First-principles data

- tin platinum selenide (Sn₂PtSe₆) (C2/m), +2% equibiaxial strain in (001): HSE calculated min. direct gap 1.458 eV
- Ba2PtCoSb2 (P-6m2): optB86b-vdW+SOC calculated energy band gap 0.0 eV
- NbHfSrNaO₆ (P4₂/mmc): TPSSh (remark: doubtful: it includes the strain energy of another functional's geometry) relative energy E_rel (reference: F-43m ordering) 6.337 meV per atom
- yttrium scandium gallium nitride (Y₂Sc₃GaN₆) (Pm): HSE mean atomic volume 12 Å^3/atom
- zirconium selenide (Zr₃Se₂) (I4/mmm): rVV10 electronic density of states near the Fermi level (within about 0.2 eV) 0.408 states/eV per atom, G_Hill 43.29 GPa, E_Hill 105.6 GPa, C11 166.1 GPa, C12 91.80 GPa, C13 29.91 GPa
- Si₂H₂Cl₄ (P2₁/c), +1.5% strain along the [001] axis, no transverse cell relaxation: DFT-LDA electron effective mass 1.63 m0
- CdSiN₂ (I-42d), +2.4% equibiaxial strain in (001): GGA-PBEsol energy relative to the unstrained structure 8.221 meV per atom, average in-plane normal stress (+ tensile, − compressive) 4.606 GPa
- lead sulfide (PbS) (Cmcm): rev-vdW-DF2 electron effective mass 0.23 m0; vs expt.: PbS (halite, Fm-3m): electron mass 0.16 m_e (density-of-states)
- wurtzite CdS (P6₃mc), +3% [0001]/[11-20] shear strain: MS-B86bl energy relative to the unstrained structure 1.090 meV per atom, τ 0.447 GPa
- intermetallic Ag₁₂Bi₃Sn (P4/mmm): r2SCAN+D3(BJ) calculated energy band gap 0.0 eV
- PtPd6Cu (P4/mmm): OFR2 electronic density of states near the Fermi level (within about 0.2 eV) 1.712 states/eV per atom
- H₂Ca₂O₃ (P-3m1), uniaxially strained by +0.8% along [11-20]: rev-vdW-DF2 electron effective mass 0.52 m0
- magnesium cadmium sulfide (MgCdS₂) (P3m1): DFT-LDA calculated min. direct gap 1.871 eV
- molybdenum oxide (MoO₃) (Cmcm), -0.8% equibiaxial strain in (100): rev-vdW-DF2 mean atomic volume 13 Å^3/atom; vs expt.: unstrained MoO3 (Pnma): volume 12.69 Å³/atom (diffraction)
- intermetallic Pt₇Ni₂ (P-31m), ↑↓↑↓ spin stacking of (0001) planes: GGA-PBEsol a 4.711 Å, unit-cell parameter c 6.628 Å, mass density 19.33 g cm⁻³, average nearest-neighbor distance 2.654 Å
- SnMnTlKI₆ (R3): DFT-LDA net magnetization 0.5 μB/atom
- Pb2H2Cl4 (P21/c): r2SCAN+rVV10 mass density 4.508 g cm⁻³, average nearest-neighbor distance 1.981 Å, a 8.925 Å, unit-cell parameter b 5.737 Å, angle β between the conventional lattice vectors a and c 118.1 °, average distance from the Pb site to its first coordination shell 2.464 Å
- HfZrO4 (I41/a): r²SCAN mass density 8.302 g cm⁻³, average nearest-neighbor distance 2.052 Å, a 5.066 Å, unit-cell parameter c 10.40 Å, shortest Zr nearest-neighbor distance 2.082 Å
- 8H-ZnS (P6₃mc): r²SCAN calculated energy band gap 2.7 eV; vs expt.: band gap 3.83 eV (8H)
- intermetallic CoAuSn (I4/mmm), external pressure of 12 GPa: GGA-PBEsol electronic density of states near the Fermi level (within about 0.2 eV) 0.766 states/eV per atom
- Ti2FeRuCo2Al2 (P-4m2): r²SCAN C33 406.1 GPa, C44 140.7 GPa, VRH Poisson's ratio 0.226, longitudinal sound velocity vl (polycrystalline) 7.529 km s⁻¹, transverse sound velocity vt of the polycrystalline aggregate 4.482 km s⁻¹, Debye temperature from elastic constants 637.1 K
- SiP₂O₆F₂ (P-3), -0.75% equibiaxial strain in (0001): HSE06+BSE binding energy of the first direct exciton 1.402 eV, refractive index at 589 nm including excitonic effects 1.606
- Sn₅Se₅S (Cm): GGA-PBEsol average nearest-neighbor distance at the 6-coordinate Sn site 2.884 Å
- ScSeO (P-1): GGA-PBEsol heat of formation -2.3 eV atom⁻¹
- zinc copper molybdenum oxide (ZnCuMo₂O₈) (P-1): PBEsol+DMFT largest long-lived d-shell local moment in the paramagnetic state 0.828 μB, largest unscreened (instantaneous) d-shell local moment 0.939 μB
- intermetallic Ti₃In (P4/mmm): rev-vdW-DF2 electronic density of states near the Fermi level (within about 0.2 eV) 1.731 states/eV per atom
- intermetallic Ba₃CaTa₄Ir₄ (I4mm): PET-OMat-S (machine-learned potential) mean atomic volume 28 Å^3/atom
- Cu₃AsS₄ (Pc): r²SCAN electronic density of states near the Fermi level (within about 0.4 eV) 0.607 states/eV per atom, relative energy E_rel (reference: Pmn21 ordering) 74.93 meV per atom
- titanium tantalum aluminum carbide (Ti₃TaAl₂C₂) (P-3m1): PET-MAD-S 1.6 (machine-learned potential) bulk modulus B0 143 GPa
- H₆SeSBr₂ (R3m): HSE06+D3 (remark: doubtful) hole eff. mass (directional harmonic avg.) 0.808 m0
- barium lanthanum niobium oxide (BaLa₂Nb₂O₉) (I4/mmm): GGA-PBEsol heat of formation -3.2 eV atom⁻¹
- intermetallic Ag₅Cu₂Au (P1): GGA-PBEsol mean atomic volume 16 Å^3/atom